formula, symmetry, system, functional, remark, maximum zone-center phonon frequency (no LO-TO splitting) [1/cm], measured
K₂FCl, P4/mmm, -, PBEsol, without LO-TO splitting, 220, -
ordered GaAs₀.₅Sb₀.₅, P3m1, -, WC, without LO-TO splitting, 253, -
AlMoCo₆, P4/mmm, -, PET-OMat-S (machine-learned potential), without LO-TO splitting, 337, -
ordered Mg₀.₅Cd₀.₅S, P3m1, under uniaxial strain of +1% in the [11̄00] direction, PBE, without LO-TO splitting, 315, -
Ba₃ZrHf₂O₉, P4/mmm, -, MACE-MPA-0 (machine-learned potential), without LO-TO splitting, 736, -
CaF2-type CoSi₂, -, -0.75% equibiaxial strain in (001), GFN1-xTB (tight binding), without LO-TO splitting, 343, -
ZrAsBr, -, "sheet, under an in-plane biaxial strain of +4%", PBE, without LO-TO splitting, 234, -
NiAs-type NiS, -, -, PBEsol, without LO-TO splitting, 291, NiS (R3m): highest zone-centre phonon = 370 cm⁻¹ (Raman)